Computed values

## kyanite (Al2SiO5) [P-1], +3% uniaxial strain along [001]
rigid-ion Morse (force field) results
V/N: 9.2 Å^3/atom
lab value: unstrained Al2SiO5 (P-1): volume = 9.19 Å³/atom (diffraction)

## MnAs (manganese arsenide) [Pnma], (001) biaxial strain, ε = -1%
PET-OMat-S (machine-learned potential) results
V/N: 14.0 Å^3/atom

## PdNi3 [Cmmm]
DFT-PBEsol results
magnetic moment: 0.57 μB/atom
lab value: Ni0.75Pd0.25 (alloy, Fm-3m): saturation moment per atom = 0.59 μB

## Ga4TeSe2S [P3m1], under uniaxial strain of +0.5% in the [11-20] direction
PBE+D3(BJ) results
V/N: 25.3 Å^3/atom

## Ba2CaHf3O9 [Amm2]
DFT-PBE results
ρ: 7.493 g/cm³
mean nearest-neighbour distance: 2.206 angstrom
cell length a: 4.178 angstrom
unit-cell edge length b: 5.915 angstrom
average distance from the Hf site to its first coordination shell: 2.088 angstrom

## Co3NiSi8 [I4/mmm], (001) biaxial strain, ε = +2%
DFT-PBE results
theoretical energy band gap: 0.00 eV

## Mg3ZnO4 [Pm-3m], +2.4% uniaxial strain along [111]
RPBE results
V/N: 10.3 Å^3/atom

## 3C-SiC [F-43m], +0.5% biaxial strain in the (001) plane
GFN1-xTB (tight binding) results
conduction-band effective mass: 0.43 m_e
lab value: unstrained SiC (3C, F-43m): electron mass = 0.32 m_e (conductivity)

## GaAs [P63/mmc]
PBE+D3(BJ) results
V/N: 19.0 Å^3/atom
lab value: GaAs (F-43m): volume = 22.59 Å³/atom (diffraction)

## Mg6SeTe5 [Cmmm], (001) biaxial strain, ε = +0.8%
DFT (r2SCAN) results
remark: without LO-TO splitting
highest-frequency Γ mode without LO–TO splitting: 209 cm^-1

## SrGeVO4 [Pnma]
PBE+U results
V/N: 14.9 Å^3/atom

## ordered Hf0.5Zr0.5O2 [Cmmm]
GW (G₀W₀@PBE) results
theoretical energy band gap: 5.15 eV

## Li2Ca2SbAs [Pmm2]
revTPSS results
density of states within about 0.2 eV of the Fermi energy: 0.221 states/eV per atom

## ordered Ge0.5Si0.5O2 [Cmmm]
DFT-PBEsol results
direction-averaged hole mass mh (harmonic mean): 1.254 m_e

## Na4Ga4SSe7 [P3m1]
PBE+D3(BJ) results
ΔEf: -0.16 eV atom⁻¹

## B2 InY, with the lattice vectors of MgY
PET-MAD-S 1.6 (machine-learned potential) results
remark: without LO-TO splitting
highest-frequency Γ mode without LO–TO splitting: 115 cm^-1

## ordered ZrS1.5Se0.5, two-dimensional crystal
LDA (VWN) results
remark: doubtful
conduction-band effective mass: 1.39 m_e

## SnGeSeTe, two-dimensional crystal
HSE06@PBE results
remark: doubtful
ionization potential: 3.96 eV

## ZrS2 [P42/nmc]
DFT-PBE results
V/N: 20.8 Å^3/atom

## GaAlO3 [R-3]
DFT-PBEsol results
cell length a: 4.886 angstrom
lattice constant c: 13.26 angstrom
ρ: 5.258 g/cm³
mean nearest-neighbour distance: 1.884 angstrom

## PbSn [I-4m2], at a pressure of 4 GPa
DFT-PBE results
V/N: 28.6 Å^3/atom

## AuPdIn [F-43m]
PET-OMAD-S (machine-learned potential) results
ΔEf: -0.11 eV atom⁻¹

## Mg2CdCaS4 [Cm]
DFT-PBEsol results
mean distance d_avg of the 4 nearest atoms from the Ca site: 2.641 angstrom

## GaS (gallium(II) sulfide) [Fm-3m]
DFT-PBE results
V/N: 18.3 Å^3/atom
lab value: GaS (P63/mmc): volume = 21.57 Å³/atom (diffraction)

## ZnTiBi2 [P3m1], (0001) biaxial strain, ε = +1.2%
DFT-PBE results
V/N: 30.9 Å^3/atom

## SnSe (tin(II) selenide), two-dimensional crystal
DFT-PBE results
mean nearest-neighbour distance: 2.721 angstrom
vertical distance between the top and bottom atoms: 2.763 angstrom
cell length a: 4.282 angstrom
unit-cell edge length b: 4.407 angstrom
mean distance d_avg of the 3 nearest atoms from the Sn site: 2.840 angstrom

## CsLiH4SO5 [Cm], (001) biaxial strain, ε = -1.5%
r²SCAN+rVV10 results
direction-averaged hole mass mh (harmonic mean): 3.163 m_e

## YSc2N3 [Immm], at a pressure of 4 GPa
DFT-PBE results
lowest ω_opt(Γ) (< 0 if imaginary): 159.8 cm^-1

## Ti2NbVO8 [Cm], (001) biaxial strain, ε = +2%
DFT (r2SCAN) results
magnetic moment: 0.17 μB/atom

## Al8Te2Se5S, two-dimensional crystal
DFT-PBEsol results
ionization potential: 5.64 eV

## WZ indium(III) phosphide
SCAN results
elastic stiffness constant C33: 140.5 GPa
elastic stiffness constant C44: 29.09 GPa
VRH Poisson's ratio: 0.284
calculated Vickers hardness (empirical relation): 5.304 GPa
longitudinal wave velocity of the polycrystalline aggregate: 4.946 km/s
transverse acoustic velocity vT in polycrystalline form: 2.716 km/s
lab value: InP (F-43m): microindentation hardness = 4.3 GPa (300 K), longitudinal speed of sound = 5.16 km/s; InP (zincblende, F-43m): Poisson's ratio = 0.369 (single crystal, 300 K, stress and transverse strain within {111} plane, from measured elastic constants, ultrasonic wave velocities), transverse speed of sound = 3.103 km/s (300 K, one of two shear modes)

## VAlO3 [R32], under uniaxial strain of +3% in the [11-20] direction
DFT-PBEsol results
density of states within about 0.2 eV of the Fermi energy: 0.481 states/eV per atom
spin polarisation in the vicinity of the Fermi level: 99.98 %
highest spin moment of any atom: 1.456 μB
strain energy: 7.133 meV atom⁻¹
longitudinal stress in uniaxial tension (+) or compression (−): 8.534 GPa